Calculated properties

According to DFT-r2SCAN, the (107) surface of Ti2RuPd2 in I4/mmm has a work function of 4.3 eV.
At the r2SCAN+rVV10 level, LiInF4 in Pbcn shows a shear modulus of 38 GPa and a Young's modulus of 98 GPa.
At the DFT-r2SCAN level, Sr23ZnZr4O32 in Cm shows a density of 4.73 g/cm³, an energy above competing phases of 41 meV/atom and a cohesive energy of 5.70 eV/atom.
At the DFT-r2SCAN level, Mn2PtAg in P4/mmm shows a shear modulus of 72 GPa and a Young's modulus of 180 GPa.
According to r2SCAN+rVV10, In in P-6m2 has a density of 7.29 g/cm³, an energy above competing phases of 19 meV/atom, a cohesive energy of 2.63 eV/atom and a states at Fermi level of 0.42 per eV per atom. Experiment gives In (I4/mmm) a cohesive energy of 58 kcal/mol (298 K). Experiment gives In (face-centred tetragonal, I4/mmm) a density of 7.3 g/cm³ (293 K).
At the DFT-r2SCAN level, CuNiTe in P4/nmm shows a shear modulus of 36 GPa and a Young's modulus of 98 GPa.
At the r2SCAN+rVV10 level, CdPt4S5 in I-4m2 shows a shear modulus of 25 GPa and a Young's modulus of 70 GPa.
According to DFT-r2SCAN, OsO2 in P42/mnm has a volume of 11 Å³/atom. Experiment gives OsO2 (P42/mnm) a volume of 10.75 Å³/atom (diffraction).